Simulation summary

HSE predicts that LiMgLa2Au4Zn4 (C2/m) has a calculated energy band gap of 0.00 eV.

mBJ predicts that Ga4N3P (Pm) has a calculated energy band gap of 0.64 eV.

r²SCAN predicts that Ta2Se3 (P2_1/m) has a calculated energy band gap of 0.00 eV.

GGA-PBEsol predicts that AgNO3 (P2_12_12) has a calculated energy band gap of 1.91 eV.

HSE predicts that Y3Pd2Mg (P4/mmm) has a calculated energy band gap of 0.00 eV.

WC gives Ca2Mg3Au2Ga (Cm) a calculated energy band gap of 0.00 eV.

SG4 predicts that the (001) facet of LaNiCu2 (P-1) (6.0 Å slab) has a calculated energy band gap of 0.00 eV.

HSE gives the (100) facet of Nb2Fe (I4/mcm) (9.0 Å slab) a calculated energy band gap of 0.00 eV.

HSE gives LiLa2AuO2Se2 (P-4m2) a calculated energy band gap of 2.16 eV.

HSE gives the (110) facet of Ta3NbC (C2/m) (6.3 Å slab) a calculated energy band gap of 0.00 eV.

rMS-RPBEl gives the (110) facet of ordered InP0.5Sb0.5 (I-42d) (4.4 Å slab) a calculated energy band gap of 1.61 eV.

r²SCAN gives the (10-10) surface of Nb2CuZn3 (P63/mmc) (4.3 Å film) a calculated energy band gap of 0.00 eV.

GGA-PBEsol gives the (111) facet of fcc Ni (10.0 Å slab) a calculated energy band gap of 0.00 eV. As measured, bulk Ni (Fm-3m) has a band gap of 0 eV (a metal, no gap).

DFT-LDA gives the (010) surface of Y2SSe2 (Immm) (8.4 Å film) a calculated energy band gap of 1.25 eV.

r²SCAN predicts that the (110) facet of Hf5NbFe4 (P4/mmm) (8.8 Å slab) has a calculated energy band gap of 0.00 eV.

HSE predicts that the (110) facet of TiNb (I4/mmm) (8.2 Å slab) has a calculated energy band gap of 0.00 eV.

HSE predicts that the (010) facet of Ca2Fe2Ge2N (C2/m) (9.8 Å slab) has a calculated energy band gap of 0.00 eV.

r²SCAN predicts that the (110) facet of SnGe2Se2Te (Cmc2_1) (5.7 Å slab) has a calculated energy band gap of 1.06 eV.

GGA-PBEsol predicts that the (100) facet of MgIrGe (P4/nmm) (6.1 Å slab) has a calculated energy band gap of 0.00 eV.

GGA-PBEsol gives the (001) facet of cubic ZrN (20.5 Å slab) a calculated energy band gap of 0.00 eV. In the lab, bulk ZrN (NaCl type, Fm-3m) shows a band gap of 0 eV (a metal, no gap).

HSE03 predicts that ordered WS1.5Se0.5 (Pc) has a calculated energy band gap of 1.48 eV.

HSE gives the (11-20) facet of Ru5Co3 (P3m1) (4.0 Å slab) a calculated energy band gap of 0.00 eV.

TASK predicts that the (001) facet of AgAl6 (I4/mmm) (13.7 Å slab) has a calculated energy band gap of 0.00 eV.

HSE06@PBE gives BiSeCl (Pnma) a calculated energy band gap of 2.34 eV.

HSEsol predicts that a film with its surfaces parallel to the (11-20) planes of Y2CF2 (thickness ≈ 7 Å, indices referred to the ordered cell, Lu substituted for the outermost Y) has a calculated energy band gap of 1.94 eV.

GW (G0W0@HSE06) predicts that CsIO3 (Pmn21) has a calculated energy band gap of 5.44 eV. When CsIO3 (R3m) is measured, the band gap is 4.2 eV (powder).

HSE predicts that NbCo3NiAg (R3m) has a calculated energy band gap of 0.00 eV.

rMGGAC predicts that TaTe4Cl (C2/c) has a calculated energy band gap of 0.45 eV.

MGGAC gives the (11-20) surface of Cd4HgSe5 (R3m) (8.6 Å film) a calculated energy band gap of 2.06 eV.

HSE gives the (10-10) surface of BaPt2In (P63/mmc) (12.0 Å film) a calculated energy band gap of 0.00 eV.

HSE predicts that Al3BAs3P (Cm) has a calculated energy band gap of 1.65 eV.

GGA-PBEsol predicts that the (10-11) surface of NaMnCl3 (R-3) (16.2 Å film) has a calculated energy band gap of 1.81 eV.